Computed values

* TaNbC in P-3m1, +0.75% biaxial strain in the (11-20) plane: r2SCAN strain energy 2.507 meV/atom, average in-plane stress (σ_xx + σ_yy)/2 (tensile > 0) 3.686 GPa
* orthorhombic Fe5Ni3 in C222, #21: SevenNet-0 (machine-learned potential) (remark: without LO-TO splitting) highest phonon wavenumber at q = 0 (without LO–TO splitting) 281 1/cm
* monoclinic Hf2TiMoSi2 in P2_1/m, #11, +2.4% equibiaxial strain in (010), other strain components zero: PBE net spin moment 0.09 μ_B/atom
* L10 FeNi in P4/mmm, #123, uniaxial strain ε = -2% along [110]: PBEsol a-axis lattice constant 2.456 angstrom, length of lattice vector c 3.553 angstrom, crystal density 8.881 g/cm³, mean nearest-neighbour distance 2.456 angstrom, shortest bond length from Fe to its first coordination sphere 2.456 angstrom, distance from Fe to its farthest first-shell neighbor 2.503 angstrom [observed: unstrained FeNi (tetrataenite, P4/mmm): density = 8.28 g/cm³; unstrained FeNi (tetrataenite, tetraauricupride type, P4/mmm): a = 2.533, c = 3.582 Å (primitive tetragonal cell, Z=1)]
* Cd3ZnSe4 in P3m1, +4.5% uniaxial strain along [11-20], other dimensions held: PET-MAD-S 1.6 (machine-learned potential) strain energy 11.71 meV/atom, longitudinal stress in uniaxial tension (+) or compression (−) 2.971 GPa
* monoclinic ordered AlP0.75As0.25 in Cm, #8, (001) plane strained biaxially by +3.6%: GW (G₀W₀@PBE) calculated VBM–CBM gap 1.89 eV
* cubic perovskite lead metagermanate, uniaxial strain ε = +2% along [001]: SCAN average volume per atom 11.4 Å³ per atom [observed: unstrained PbGeO3 (R-3): volume = 17.08 Å³/atom (293 K, diffraction)]
* cubic Ru3O4 in Fd-3m, #227: PBE (remark: doubtful) mean density of states in a window of roughly ±0.4 eV centred on E_F 1.013 states/eV per atom, electron spin polarization in an energy window around E_F -22.64 %, largest atomic spin magnetic moment 0.618 μB
* trigonal InBPAs in P3m1, #156, +1.6% equibiaxial strain in (10-10), other strain components zero: PET-OMAD-S (machine-learned potential) strain energy 6.037 meV/atom, average in-plane stress (σ_xx + σ_yy)/2 (tensile > 0) 3.140 GPa
* trigonal Mg2CdZnO4 in P3m1, #156, +6.75% shear deformation between [1-100] and [0001]: PBEsol mean nearest-neighbour distance 1.993 angstrom, shortest bond length from Mg to its first coordination sphere 1.964 angstrom, distance from Mg to its farthest first-shell neighbor 2.003 angstrom
* aluminum nitride (AlN): PBE (remark: without LO-TO splitting) highest phonon wavenumber at q = 0 (without LO–TO splitting) 707 1/cm [observed: AlN (F-43m): highest zone-centre phonon = 646 cm⁻¹ (film, infrared spectroscopic ellipsometry)]
* anatase titanium dioxide in I4_1/amd, #141, (110) plane strained biaxially by -1%: PBEsol strain energy 1.681 meV/atom, average in-plane stress (σ_xx + σ_yy)/2 (tensile > 0) -2.178 GPa
* monoclinic TiTaWVC2 in Pm, #6, uniaxial strain ε = +2.25% along [100]: r2SCAN distance from V to its farthest first-shell neighbor 2.121 angstrom, mean transverse strain ε_trans -0.468 %
* PtTi3GeSi3 in Pm: PBE formation energy per atom -0.45 eV/atom
* cubic PbZrO3 in Pm-3m: revTPSS CBM effective mass 0.26 m0
* cubic boron nitride (BN) in F-43m, #216: r2SCAN (remark: doubtful: it includes the strain energy of another functional's geometry) formation energy per atom -1.32 eV/atom [observed: formation enthalpy = -266.8 kJ/mol, or -1.383 eV/atom (cubic (c-BN), 298 K, fluorine combustion calorimetry)]
* hexagonal Nb4P2O in P-6m2, #187, at 2 GPa: PBEsol average volume per atom 15.2 Å³ per atom
* cubic indium monotelluride (InTe) in Fm-3m, #225, (001) plane strained biaxially by -3.6%: r2SCAN (remark: doubtful) average Fermi velocity 11.82 10⁵ m/s
* GaBNSb in P-6m2: PBE+D3(BJ) mean density of states in a window of roughly ±0.2 eV centred on E_F 0.066 states/eV per atom
* hexagonal ordered ZnSe0.5S0.5 in P6_3mc, #186: SevenNet-0 (machine-learned potential) formation energy per atom -0.75 eV/atom
* hexagonal potassium peroxide (KO) in P-62m, #189: PBE lowest zone-centre optic mode frequency (negative when imaginary) 98.59 1/cm, one-third of the trace of the high-frequency dielectric tensor 2.543, orientationally averaged refractive index in the long-wavelength limit 1.595, birefringence Δn (n_e − n_o) 0.068
* orthorhombic ordered Zr0.5Ti0.5H in Pmmm, #47, (010) plane strained biaxially by +1%: PBE a-axis lattice constant 3.099 angstrom, b 3.122 angstrom, length of lattice vector c 4.847 angstrom, crystal density 4.996 g/cm³, mean nearest-neighbour distance 1.938 angstrom, shortest bond length from Ti to its first coordination sphere 1.902 angstrom
* rhombohedral aluminum selenide (Al2Se3) in R3, #146, (0001) plane strained biaxially by +2.25%: SevenNet-0 (machine-learned potential) strain energy 4.625 meV/atom, average in-plane stress (σ_xx + σ_yy)/2 (tensile > 0) 1.217 GPa
* B35 iron germanide, spin-polarized, FM: PBE average volume per atom 14.4 Å³ per atom [observed: FeGe (P213): volume = 12.89 Å³/atom (diffraction)]